## Na9PTe3 (space group Pm-3m)
r2SCAN results
incompressibility: 22 GPa

## Ga2Al3AsSb4 (space group Cm), uniaxial strain ∥ [010]: +1%
r2SCAN results
volume per atom: 28 A^3/atom

## BaKNiF6 (space group P312)
PBEsol results
electronic density of states near the Fermi level (within about 0.2 eV): 0.561 states/eV per atom
spin polarisation near the Fermi level: 100 %
largest on-site spin moment: 0.783 Bohr magnetons

## TiPtS3Se (space group Pm)
rev-vdW-DF2 results
min. optical phonon freq. at Γ (imag. as negative): 110.3 1/cm

## zincblende WN
PBEsol results
crystal density: 13.26 g/cm³
nearest-neighbor distance averaged over all atoms: 2.004 Å
cell length a: 4.628 Å
smallest separation between any tungsten atom and another atom: 2.004 Å
observed: WN (hexagonal, P-6m2): density 15940 kg/m³

## V3HfSSe7 (space group Cm)
HSE06 results
remark: doubtful: it includes the strain energy of another functional's geometry
E_f: -1.0 eV/atom

## TiMn2Te6 (space group C2/m), +3% shear strain between [010] and [001]
rev-vdW-DF2 results
nearest-neighbor distance averaged over all atoms: 2.658 Å
minimum first-shell distance around Te: 2.645 Å
longest Te–neighbour distance in the first coordination sphere: 2.772 Å

## ScAl6GaN8 (space group P3m1)
SOGGA11-X results
calculated direct band gap: 6.340 eV
median optical excitation energy: 11.94 eV

## In2Ga2Al3As7 (space group R3m)
AK13 results
calculated direct band gap: 1.184 eV

## SnCl2 (space group P-3m1)
r²SCAN+rVV10 results
E_f: -1.1 eV/atom
observed: SnCl2 (Pnma): formation enthalpy -325.1 kJ/mol, or -1.123 eV/atom (298 K, tabulated standard enthalpy of formation)

## C48H20Cl4 (space group P-1)
HSE06+D3(BJ) results
conduction-band effective mass: 4.57 m_e

## InSiTe3 (space group P-31m), applied [11-20]–[1-100] shear of +3%
LDA results
calculated direct band gap: 0.548 eV

## PbHgZnSe3 (space group P3m1)
r2SCAN results
calculated direct band gap: 1.082 eV

## Co2NiIn3 (space group I4/mmm), I4/mmm order with 67% unlike pairs
r2SCAN results
remark: doubtful: it includes the strain energy of another functional's geometry
energy relative to the P4/mmm ordering: -9.104 meV atom⁻¹

## Co5Ni3Ru2 (space group Amm2)
PBEsol results
calculated VBM–CBM gap: 0.0 eV

## Zn3CdHfO6 (space group R3m)
r2SCAN results
volume per atom: 13 A^3/atom

## PuPt (space group Pm-3m)
LDA results
remark: doubtful: it includes the strain energy of another functional's geometry
E_f: -0.7 eV/atom

## Zn2HgSe2Te (space group Cm)
r2SCAN results
volume per atom: 27 A^3/atom

## HgZn2Te3 (space group Cm), ordered variant in Imm2
Stillinger-Weber (force field) results
volume per atom: 30 A^3/atom

## FeCo6Pt7 (space group C2/m), (001) plane strained biaxially by +1%
EAM (force field) results
volume per atom: 13 A^3/atom

## K4CuBr5 (space group R3m)
HSE06 results
crystal density: 2.352 g/cm³
nearest-neighbor distance averaged over all atoms: 2.968 Å
cell length a: 4.862 Å
cell length c: 64.09 Å
mean bond length between the K site and its 4 nearest neighbours: 3.150 Å

## BaTa2As2O11 (space group R-3m)
PBEsol results
second-order elastic constant C33: 100.3 GPa
second-order elastic constant C44: 40.05 GPa
ν_VRH: 0.267
longitudinal acoustic velocity (polycrystalline average): 5.077 km/s
vt (polycrystal): 2.861 km/s
Debye temperature derived from elastic moduli: 379.8 K

## Cs2RuCl2Br4 (space group I4/mmm)
r2SCAN results
largest on-site spin moment: 1.580 Bohr magnetons

## V3Fe2Pt (space group P3m1)
PBEsol results
magnetization M: 0.2 μ_B/atom